First-principles data

Within rigid-ion Morse (force field), Ti2SrBaO6 (#123) (+1.6% biaxial strain in the (001) plane) is found to have a volume of 12.6 Å³ per atom.
Within SevenNet-0 (machine-learned potential), Ga4FeMn3Co8 (#221) is found to have a formation energy of -0.25 eV per atom.
Within r²SCAN+SOC, Al6AgCoRu2 (#38) (at 20 GPa) is found to have a density of states within about 0.2 eV of the Fermi level of 0.330 states/eV per atom.
C5H3Br2N (#42) was studied in r²SCAN+D3(BJ), where its theoretical band gap equals 3.69 eV.
Within r²SCAN, Pb2STe (#160) (+0.5% biaxial strain in the (0001) plane) is found to have a strain normal to the (0001) plane of -0.528 %.
SrBi2O6 (P-31m) (at 2.5 GPa) was studied in GGA-PBEsol, where its hole mass (harmonic mean over directions) equals 3.452 m_e.
Within evGW@r²SCAN, C3H5NTe2 (#2) is found to have a theoretical band gap of 4.37 eV.
InFe4Ti (#216) (+2.4% biaxial strain in the (111) plane, other dimensions held) was studied in LDA (remark: doubtful), where its energy relative to the unstrained cell equals 19.59 meV/atom and its mean in-plane stress, positive in tension equals 10.09 GPa.
NdLa3Te4Cl4 (#42) was studied in PET-OMat-S (machine-learned potential), where its volume equals 28.5 Å³ per atom.
NiCs2TeO6 (#164) was studied in PET-OMAD-S (machine-learned potential), where its bulk modulus equals 33 GPa.
Within rVV10, CdI2-type TiTe2 (-3% biaxial strain in the (11-20) plane, other dimensions held) is found to have a theoretical band gap of 0.00 eV. As measured, unstrained TiTe2 (P-3m1) has a band gap of 0 eV (metallic, no gap).
CrVO4-type GaPO4 (#63) was studied in SevenNet-l3i5+D3(BJ) (machine-learned potential), where its volume equals 10.5 Å³ per atom. As measured, GaPO4 (P3121) has a volume of 12.60 Å³/atom (173 K, diffraction).